First-principles data

Experimentally, IrSi (Pnma) has a volume of 13.99 Å³/atom (diffraction).
Q: What does vdW-DF-cx give for MnP-type IrSi [Pnma]?
A: The cell volume per atom is 14 Å³/atom.

Measurements on Y3Al5O12 (Ia-3d) find a C44 of 115.1 GPa (garnet, single crystal, 300 K).
Task: estimate the HSEsol result for YAG (Y3Al5O12) [Ia-3d].
Answer: C33 349 GPa, C44 117 GPa and C66 117 GPa

Q: What does r2SCANh give for CsYTe3O8 [R-3, No. 148] (single point on the r2SCAN geometry)?
A: The calculated electronic band gap is 4.6 eV.

Measurements on ZnGeP2 (I-42d) find a highest zone-centre phonon of 399 cm⁻¹ (optical phonon spectroscopy).
Task: estimate the revTPSS result for chalcopyrite ZnGeP2 [I-42d] (remark: without LO-TO splitting).
Answer: highest optical phonon frequency at Γ 388 cm-1

Task: estimate the SCAN result for scheelite-type ZrGeO4.
Answer: C33 324 GPa, C44 79.8 GPa and C66 106 GPa

Experiment gives B4C (R-3m) a refractive index of 3.19 (at 18500 nm).
Task: estimate the HSEsol result for B4C [Cm] (remark: of the electrons alone, at long wavelengths).
Answer: n 2.56 and n_max − n_min 0.0323

As measured, UB4 (P4/mbm) has a formation enthalpy of -58.7 kcal/mol (298 K).
Q: What does HSE06+D3 give for UB4 [P4/mbm, No. 127]?
A: The enthalpy of formation is -0.6 eV atom⁻¹.

Q: What does vdW-DF-cx give for B33 ZrPt?
A: The lattice parameter along the a axis is 3.404 Å, the lattice constant b is 10.316 Å and the c is 4.278 Å.

Task: estimate the revTPSS result for CsTi3Bi5 [P6/mmm, No. 191].
Answer: bulk elastic modulus 26 GPa

Experimentally, Cs2HgCl4 (Pnma) has a volume of 35.38 Å³/atom (diffraction).
Q: What does revTPSS give for Cs2HgCl4 [Pnma, No. 62]?
A: The cell volume per atom is 39 Å³/atom.

When KBH4 (P42/nmc) is measured, the volume is 12.01 Å³/atom (diffraction).
Task: estimate the r2SCAN result for KBH4 [P42/nmc].
Answer: cell volume per atom 12 Å³/atom

Experimentally, Ca3Cr2Si3O12 (Ia-3d) has a bulk modulus of 162 GPa (uvarovite, adiabatic).
Q: What does PBE0 give for uvarovite (Ca3Cr2Si3O12)?
A: The bulk elastic modulus is 160 GPa.

In experiments on Ni2HfSn (Fm-3m), a = 6.237 Å (AlCu2Mn type, powder).
Task: estimate the PBE0 result for L21 Ni2HfSn.
Answer: lattice parameter along the a axis 6.229 Å

In experiments on LiGaTe2 (I-42d), a = 6.338, c = 11.701 Å (chalcopyrite, 300 K, powder XRD).
Q: What does revPBE+D3 give for chalcopyrite LiGaTe2?
A: The lattice parameter along the a axis is 6.210 Å and the c is 11.737 Å.

In the lab, CuGaTe2 (I-42d) shows a bulk modulus of 44 GPa (chalcopyrite).
Task: estimate the RPA result for chalcopyrite CuGaTe2 [I-42d] (on the r2SCAN+rVV10 structure).
Answer: bulk elastic modulus 54 GPa

As measured, YTiO3 (Pnma) has a band gap of 1.0 eV (orthorhombic perovskite, Mott gap).
Q: What does B3LYP give for perovskite YTiO3 [Pnma, No. 62]?
A: The calculated electronic band gap is 2.4 eV.